DFT results

## PbSn2O6 (P321, #150)
DFT-r2SCAN results
ρ_calc: 7.93 g/cc
energy relative to competing phases: 35 meV/atom
cohesive energy: 4.46 eV/atom

## CaYFeO4 (Cmc2_1, #36), wavelength: 193
HSE06 with independent particles, at long wavelengths results
zero-frequency refractive index n(0) from HSE06 bands in the IPA: 2.00
long-wavelength birefringence in the independent-particle approximation with HSE06 bands: 0.044

## Cu4HgSn (F-43m, #216)
DFT-r2SCAN results
B0: 115 GPa

## Cs2InSe2I (I-4m2, #119)
r2SCAN+rVV10 results
calculated band-gap energy: 1.73 eV

## Hf5Zr3Ti (P-62m, #189)
DFT-r2SCAN results
remark: the magnetic order is undecided
net spin moment: 0.03 μ_B/atom

## Mg3Sb2Se6 (C2/m, #12)
DFT-r2SCAN results
B0: 43 GPa

## Sr3TeO6 (P2_1/c, #14)
DFT-HSE06 results
cell volume per atom: 14.8 Å³/atom
experiment: Sr3TeO6 (P-1): volume 14.36 Å³/atom (296 K, diffraction)

## Ir2Te3 (Pbcn, #60)
DFT-r2SCAN results
remark: with spin-orbit coupling
energy relative to competing phases: 55 meV/atom

## Y2InN (Cmcm), (041) surface
DFT-r2SCAN results
surface energy: 1.19 J/m2

## LiTaO2 (P6_3/mmc, #194), temperature: 300
DFT-r2SCAN results
r2SCAN Boltzmann-transport lattice thermal conductivity κl along the best-conducting direction at 300 K: 35.94 W/m-K
isotopically pure average lattice thermal conductivity at 300 K (r2SCAN, BTE): 26.78 W/m-K
r2SCAN BTE 4ph share of heat-carrying phonon scattering at T = 300 K: 8.0 %
phonon mean-free-path at a normalised accumulated thermal conductivity of 0.5 at 300 K (Peierls–Boltzmann equation, r²SCAN): 41.5 nm
lattice thermal conductivity κa at 300 K from r2SCAN BTE calculations: 35.94 W/m-K
component of the lattice thermal conductivity tensor along b at 300 K (DFT-r2SCAN, BTE): 35.94 W/m-K

## ordered SnSe0.5S0.5 (Pmc2_1, #26), (011) surface
r2SCAN+rVV10 results
surface energy: 0.38 J/m2

## AlWO4 (Cmmm, #65)
r2SCAN+U results
shear modulus: 153 GPa
tensile modulus: 382 GPa

## Sc2VMoC4 (R-3m)
anisotropic Eliashberg theory in PBEsol results
Tc (aniso. Eliashberg): 1.7 K

## Ca5Sm2Rh (P2_1/m, #11), (10-2) surface
DFT-PBEsol results
electron work function: 2.65 eV

## Zn2Mo3O8 (P6_3mc, #186)
phonons at Γ and the response to a field (r2SCAN+U) results
static dielectric constant εs (AMSET input): 13.4
effective polar phonon energy: 61 meV

## WO2 (P6_3/mmc, #194)
DFT-HSE06 results
calculated Eg (direct): 2.35 eV
calculated SOC-corrected band gap: 1.66 eV

## chalcopyrite BeSiAs2
r2SCANh results
calculated Eg (direct): 1.77 eV
calculated SOC-corrected band gap: 1.67 eV
ρ_calc: 4.12 g/cc
energy relative to competing phases: -123 meV/atom

## Mg3VS4 (I4/mmm, #139)
r2SCAN+rVV10 results
ρ_calc: 3.06 g/cc
energy relative to competing phases: 37 meV/atom
cohesive energy: 4.41 eV/atom

## Mg2PbN (R-3m, #166)
DFT-r2SCAN results
net transport spin polarization along the majority-spin direction: 0.00 %
lowest Drude plasma frequency in any crystal direction: 2.43 eV
largest plasma energy ħω_p along any direction: 7.02 eV
ρλ: 15.6 10⁻¹⁶ Ω m²
ρλ along the best axis: 11.8 10⁻¹⁶ Ω m²
ρ × λ (worst-case axis): 43.8 10⁻¹⁶ Ω m²

## TlSe (Fm-3m, #225)
a learned potential results
energy of the lowest competing structure found in a search relative to this crystal (both relaxed with a machine-learning potential, not DFT): -58 meV/atom

## InGa2N3 (Cmc2_1, #36)
G0W0 with the Wannier-Mott model (from r2SCAN) results
remark: with the binding by the Wannier-Mott model
calculated optical band gap (G0W0-BSE): 2.08 eV
lowest direct exciton energy (G0W0+BSE): 2.08 eV

## Ti6NbCN6 (R3m, #160)
DFT-PBEsol results
logarithmic average phonon frequency ω_log: 34.3 meV
defect-free London length λL: 40 nm
ξ0 (clean limit): 44 nm
superconducting gap anisotropy on the Fermi surface: 36 %
λep⟨(ħω)²⟩: 1305 meV²

## ScZr2N3 (P4/nmm, #129)
DFT-r2SCAN results
net spin moment: 0.00 μ_B/atom

## ordered Cs0.5Li0.5GaSeCl2 (P1, #1)
DFT-HSE06 results
calculated Eg (direct): 4.27 eV
calculated SOC-corrected band gap: 4.15 eV
ρ_calc: 3.21 g/cc
energy relative to competing phases: 25 meV/atom

## CuAlS2 (P-42c)
PBEsol, with the gap widened to HSE06's results
high-frequency dielectric constant with the band gap corrected to the HSE06 value: 5.6
static dielectric constant ε0 with a scissor correction to the HSE06 gap: 7.6

## YSn2 (Cmcm, #63), spin-orbit: if heavy
the bands' velocities (r2SCAN, with PBEsol's spin-orbit correction) results
r2SCAN plasma frequency: 4.90 eV

## Mg2AlTaO6 (R3, #146)
DFT-HSE06 results
formation energy per atom: -2.95 eV/atom

## Au3InO6 (C2/m, #12), temperature: 900, bands: hse06, doping: 19
r2SCAN's bands fitted to HSE06's (with spin-orbit coupling) results
HSE06+SOC band gap of the bands used (negative for band overlap): 2.54 eV

## La2BiFe3O9 (P3c1, #158)
a switching path (energies and Berry phases in r2SCAN+U) results
intrinsic coercive field: 4.0 MV/cm

## CsKSb (R-3m)
r2SCAN+rVV10 results
B0: 15 GPa

## TaRuBi (F-43m, #216), (110) surface
r2SCAN+rVV10 results
surface energy: 1.96 J/m2

## MgGa2GeSb4 (I-4, #82)
r2SCAN+rVV10 results
formation energy per atom: -0.13 eV/atom